We ran WC on HgZn3Se2Te2 (Pmm2, no. 25) (remark: doubtful: it includes the strain energy of another functional's geometry) and found that its formation energy is -0.42 eV per atom.

When ordered Ta0.75Nb0.25C (Cmmm, no. 65) is calculated with r2SCAN+rVV10 (remark: doubtful: it includes the strain energy of another functional's geometry), the formation energy is -0.73 eV per atom.

We ran DFT (PBE) on ZrWTe4 (Pc) and found that its formation energy is -0.15 eV per atom.

We ran RPBE on lanthanum scandate (P21/m, no. 11) (remark: doubtful: it includes the strain energy of another functional's geometry) and found that its formation energy is -3.48 eV per atom.

When Na2H2OSe (Pm) is calculated with vdW-DF-C09, the formation energy is -1.03 eV per atom.

We ran DFT (PBE) on NaCrWS4 (P2/m) and found that its formation energy is -0.72 eV per atom.

We ran DFT (LDA) on Ba2PbSn3O9 (P4/mmm, no. 123) (remark: doubtful: it includes the strain energy of another functional's geometry) and found that its formation energy is -2.30 eV per atom.

We ran DFT (PBEsol) on Zr3N2 (R3m, no. 160) and found that its formation energy is -1.54 eV per atom.

When NbBSi2 (R3m) is calculated with DFT (PBEsol), the formation energy is 0.03 eV per atom.

We ran DFT (r2SCAN) on CsRbMgSe2 (P-4m2, no. 115) and found that its formation energy is -1.00 eV per atom.

We ran DFT (PBEsol) on SnGe2Si3N8 (Pm) and found that its formation energy is -0.54 eV per atom.

We ran PBE+D3(BJ) on SnMgO2 (P21/m, no. 11) and found that its formation energy is -1.85 eV per atom.

When Cd3Hg2ZnTe6 (P3m1, no. 156) is calculated with PET-MAD-S 1.6 (machine-learned potential), the formation energy is -0.45 eV per atom.

When Li4AgCuBi2 (R3m, no. 160) is calculated with PBE+D3(BJ) (remark: doubtful: it includes the strain energy of another functional's geometry), the formation energy is -0.34 eV per atom.

We ran PBE+D3(BJ) on SnBi2P2I2 (R3m) and found that its formation energy is -0.10 eV per atom.

We ran DFT (PBEsol) on LaLu5Al2O12 (Cm, no. 8) and found that its formation energy is -3.47 eV per atom.

We ran AM05 on HfSi5N8 (Pm, no. 6) (remark: doubtful: it includes the strain energy of another functional's geometry) and found that its formation energy is -1.22 eV per atom.

When LiInO2 (Cmmm) is calculated with DFT (PBEsol), the formation energy is -1.72 eV per atom.

When Co2Pt3Si10 (I4/mmm, no. 139) is calculated with DFT (r2SCAN), the formation energy is -0.44 eV per atom.

We ran PET-OMAD-S (machine-learned potential) on Sc2Nb2AuCu (Cm, no. 8) and found that its formation energy is -0.14 eV per atom.

We ran PET-MAD-S 1.6 (machine-learned potential) on InBeN (P21/c, no. 14) and found that its formation energy is -0.47 eV per atom.

We ran MACE-MPA-0 (machine-learned potential) on Pt2CuAl2 (P3m1, no. 156) and found that its formation energy is -0.70 eV per atom.

When Au3In4Sn2 (P3m1, no. 156) is calculated with PET-OMat-S (machine-learned potential), the formation energy is -0.21 eV per atom.

When In3Ni2 (P-3m1, no. 164) is calculated with DFT (PBEsol) (remark: doubtful: it includes the strain energy of another functional's geometry), the formation energy is -0.19 eV per atom. Experiment gives it a formation enthalpy of -104 kJ/mol (at 298 K).